## YPt2Al (space group Pnma)
r²SCAN results
unscreened Drude plasma frequency ħω_p: 3.54 eV
smallest principal Drude plasma energy ħω_p: 2.96 eV
position of the lowest plasmon resonance: 14.13 eV
solar absorptance at zero transmittance: 44 %
visible light transmittance of a 10 nm film: 23 %
spectral width of the indefinite-permittivity range: 0.00 eV

## cubic Tl5FeCl8 (space group F-43m)
r2SCAN+U+rVV10 results
theoretical direct gap Eg^dir: 1.67 eV
theoretical band gap with SOC: 1.64 eV

## orthorhombic KCdPO4 (space group Cmcm)
r²SCAN results
O 2p orbital occupancy per atom: 5.2
band center ε_2p − E_VBM of occupied O states: -2.53 eV

## monoclinic (benzene)tricarbonylchromium (C9H6CrO3) (space group P2_1/m)
r2SCAN+rVV10 results
elastic constant C46: -0.5 GPa

## cubic Sc4AgAl12 (space group Im-3m)
r²SCAN results
Sc 3d PDOS at EF (states/eV/Sc atom): 0.64
Ag 4d PDOS at EF (states/eV/Ag atom): 0.054
Al 3p PDOS at EF (states/eV/Al atom): 0.18

## hexagonal Sc4C2TeS (space group P-6m2)
r²SCAN results
K0: 119 GPa

## NASICON-type NaSn2(PO4)3 (space group R-3)
r²SCAN results
ΔEf: -2.3 eV atom⁻¹

## monoclinic GdAB (space group C2)
HSE results
theoretical direct gap Eg^dir: 7.10 eV
measured: GdAl3(BO3)4 (R32): optical gap 7.08 eV (UV transmission cut-off edge)

## SnMoO4 (space group Cmmm)
HSE results
theoretical direct gap Eg^dir: 1.38 eV

## KAlMo2O8 (space group P-3m1)
r2SCAN shifted to the HSE06 gap results
ordinary refractive index at 589 nm: 1.88
RI at 589 nm (along c): 1.92

## KBeUS4 (space group P21/m)
HSE results
theoretical direct gap Eg^dir: 0.91 eV

## BaSc4Al5 (space group P4/mmm)
r²SCAN results
minimum scandium–aluminum bond distance d_min: 2.90 Å
shortest Ba–Ba distance: 3.49 Å

## monoclinic Pd8GeAs2 (space group C2/m)
r²SCAN results
Pd 4d orbital occupancy per atom: 9.3
occupied Pd 4d band centre relative to EF: -3.06 eV
Ge 4s orbital occupancy per atom: 1.4
occupied Ge 4s band centre relative to EF: -9.64 eV
Ge 4p orbital occupancy per atom: 2.7
occupied Ge 4p band centre relative to EF: -4.16 eV

## monoclinic Nb4CTe5 (space group C2/m)
r²SCAN results
ΔEf: -0.5 eV atom⁻¹

## monoclinic Li3Ni2CoO6 (space group C2/m)
r2SCAN+U results
electron effective mass along c: 1.9 m0
electron effective mass along the b axis: 2.7 m0
electron effective mass perpendicular to the bc plane: 39 m0

## tetragonal LiScCr2O8 (space group I-4m2)
r²SCAN results
hole effective mass in the ab plane: 3.6 m0
c-axis hole effective mass: 7.8 m0